Calculated properties

Ag2 Hg1 S4 Sn1 in I$\bar{4}$2m, -1% [001] uniaxial strain by HISS → volume 25 Å³ per atom
Cd1 Mg2 O3 in Pmmm by PET-OMAD-S (machine-learned potential) → volume 11 Å³ per atom
HfGeO4 in I41/amd by r2SCAN → volume 12 Å³ per atom [measured: HfGeO4 (I41/a): volume = 10.34 Å³/atom (diffraction)]
Ga1 Hf1 Zr1 in P4/nmm by BEEF-vdW → volume 21 Å³ per atom
NbRuIrCo in Pmmm, -0.8% biaxial strain in the (001) plane by PBEsol → volume 13 Å³ per atom
Al1 P1 in I4/m, pressurized to 1 GPa by HSE06 (remark: doubtful: the cell isn't fully relaxed) → volume 17 Å³ per atom
KLiSnS2 in C2/m, at 4 GPa by optB88-vdW → volume 23 Å³ per atom
In1 S3 Sb1 in C2/m, +1% (100) biaxial strain by PET-MAD-S 1.6+D3(BJ) (machine-learned potential) → volume 24 Å³ per atom
C2 Cr1 Mo1 V1 W1 in P4mm by MACE-MPA-0 (machine-learned potential) → volume 11 Å³ per atom
Br4 Cl2 Cs1 Li1 Sn1 in C2 by PBEsol → volume 35 Å³ per atom
RbCd4P2Bi in R-3m by r2SCAN+rVV10 → volume 28 Å³ per atom
HfTiMoPd in P4mm by r2SCAN+SOC → volume 17 Å³ per atom